Calculated properties

rev-vdW-DF2 gives NbMoS2Se2 (P-6m2, No. 187) ((0001) in-plane biaxial strain of +3%) a calculated VBM–CBM gap of 0.00 eV. PBEsol+D3(BJ) predicts that InAlO3 (P63/mmc) (at 9 GPa) has a mean atomic volume of 10.5 Å3/atom. mBJ gives Al2PAs (P3m1, No. 156) a hole conductivity effective mass (directional harmonic mean) of 0.398 m0. revTPSS gives lead calcium oxide (PbCa3O4) (C2/m, No. 12) a hole conductivity effective mass (directional harmonic mean) of 4.410 m0. GGA-PBE gives rhombohedral BaTiO3 (R3m) (+4.5% biaxial strain in the (0001) plane, other dimensions held) a calculated VBM–CBM gap of 2.68 eV. When unstrained BaTiO3 (tetragonal, P4mm) is measured, the band gap is 3.3 eV. GGA-PBEsol gives Hf4Sn2SiGeO16 (P-4m2, No. 115) (uniaxial [100] strain of -1%) (remark: doubtful: the cells may differ in a second way, such as a distortion that only some of them made, so their differences needn't come from the stated change) an E_strain of -0.039 meV per atom and a uniaxial stress σ (positive in tension) of -1.633 GPa. RPBE gives CuSn2 (I4/mmm) a mean atomic volume of 23.0 Å3/atom. r2SCAN+D3(BJ) gives Mg3Sb2 (P-3m1) a mean atomic volume of 25.6 Å3/atom. When it is measured, the volume is 26.18 Å³/atom (diffraction). GGA-PBEsol predicts that TiSi3O8 (R-3m, No. 166) ((11-20) in-plane biaxial strain of -1.5%) has a cell parameter a of 5.343 Å, a unit-cell parameter c of 53.08 Å, a density of 1.945 g/cc, an avg. NN distance rNN of 1.622 Å, a shortest center-to-vertex distance in the Si coordination polyhedron of 1.598 Å and a longest Si–neighbour distance in the first coordination sphere of 1.632 Å. GGA-PBE gives TaSi3C4 (P3m1, No. 156) (uniaxial [0001] strain of -1.6%) a cell parameter a of 3.174 Å, a unit-cell parameter c of 10.45 Å, a density of 5.707 g/cc, an avg. NN distance rNN of 1.920 Å, a shortest center-to-vertex distance in the Ta coordination polyhedron of 2.037 Å and a longest Ta–neighbour distance in the first coordination sphere of 2.152 Å. GGA-PBEsol gives TiMo3 (R-3m) (remark: without LO-TO splitting) a highest phonon wavenumber at q = 0 (without LO–TO splitting) of 281 cm-1. GGA-PBEsol predicts that scandium bismuth aluminum oxide (ScBi2AlO6) (R3, No. 146) has an average electron effective mass of 0.56 m0. GGA-PBE gives platinum iridium silicide (PtIrSi2) (P2_1/m, No. 11) a N(E) within ~0.2 eV of EF of 0.136 states/eV per atom. PBE+D3(BJ) predicts that cubic perovskite BiAlO3 (Pm-3m, No. 221) has a calculated lowest direct bandgap of 1.992 eV. PET-OMAD-S (machine-learned potential) gives Ga2PAs (Ima2, No. 46) a mean atomic volume of 21.4 Å3/atom. r²SCAN gives strontium zirconium titanium oxide (Sr2ZrTiO6) (Pmm2, No. 25) (at a pressure of 4 GPa) (remark: doubtful) a hole conductivity effective mass (directional harmonic mean) of 1.328 m0. BLYP predicts that Co3Al (Immm) has a N(E) within ~0.2 eV of EF of 1.084 states/eV per atom, a mean Fermi velocity ⟨vF⟩ of 2.618 10⁵ m/s, a spin polarisation of the electronic states near the Fermi level of -63.16 % and a largest atomic spin magnetic moment of 1.530 Bohr magnetons. LDA predicts that Co2CuAl (P4/mmm) has a magnetic moment of 0.28 μ_B/atom. PET-MAD-S 1.6+D3(BJ) (machine-learned potential) predicts that rhombohedral Al4C3 (R-3m) (+1.5% biaxial strain in the (0001) plane) has a wavenumber of the lowest-lying optical phonon at the Brillouin zone centre (negative if imaginary) of 174.4 cm-1. GGA-PBE predicts that lithium beryllium arsenide (LiBeAs) (P4/nmm, No. 129) ((110) in-plane biaxial strain of +0.75%) (remark: without LO-TO splitting) has a highest phonon wavenumber at q = 0 (without LO–TO splitting) of 552 cm-1. GLLB-SC gives lithium carbide (LiC) (Immm, No. 71) ((100) in-plane biaxial strain of -2.25%) an average electron effective mass of 0.75 m0. PBE+U gives calcium nickel lead oxide (CaNi2Pb2O7) (Cmc2_1, No. 36) an E_f of -1.60 eV per atom. GGA-PBE gives TiV intermetallic (Cmmm, No. 65) (keeping the TiNb lattice) (remark: without LO-TO splitting) a highest phonon wavenumber at q = 0 (without LO–TO splitting) of 175 cm-1. HSE gives Zr2GeSiO8 (I-4) a calculated VBM–CBM gap of 5.76 eV. LDA predicts that lead cadmium telluride (PbCdTe2) (R-3m, No. 166) (uniaxial [0001] strain of -2.4%) has a mean atomic volume of 28.9 Å3/atom. GGA-PBEsol predicts that tantalum niobium carbide (TaNb3C4) (Pmm2, No. 25) ((100) in-plane biaxial strain of +3.6%, no out-of-plane cell relaxation) has a N(E) within ~0.4 eV of EF of 0.243 states/eV per atom, an E_strain of 66.42 meV per atom and a direction-averaged in-plane stress σip (positive for tension) of 24.07 GPa. HSE gives MgZnNF (P-6m2, No. 187) ((0001) in-plane biaxial strain of -3%, no out-of-plane cell relaxation) a calculated VBM–CBM gap of 1.04 eV. SCAN predicts that ZrTiN2 (P4/mmm) (+1% biaxial strain in the (110) plane) has a N(E) within ~0.2 eV of EF of 0.408 states/eV per atom and a mean Fermi velocity ⟨vF⟩ of 7.460 10⁵ m/s. MACE-MPA-0+D3(BJ) (machine-learned potential) predicts that GeSiO4 (Cmmm, No. 65) (uniaxial [100] strain of +1%) has a mean atomic volume of 8.8 Å3/atom. r²SCAN predicts that cubic perovskite BaRuO3 (Pm-3m, No. 221) has a N(E) within ~0.2 eV of EF of 0.256 states/eV per atom, a spin polarisation of the electronic states near the Fermi level of -50.94 % and a largest atomic spin magnetic moment of 1.605 Bohr magnetons. GGA-PBE predicts that Si7Ge4Sn3 (Cm) (+3.6% biaxial strain in the (010) plane) has an E_strain of 26.82 meV per atom and a direction-averaged in-plane stress σip (positive for tension) of 4.593 GPa. LAK gives RuVO4 (P21/c) (on the lattice of RuNbO4) a N(E) within ~0.4 eV of EF of 0.306 states/eV per atom, a spin polarisation of the electronic states near the Fermi level of -37.36 % and a largest atomic spin magnetic moment of 1.600 Bohr magnetons.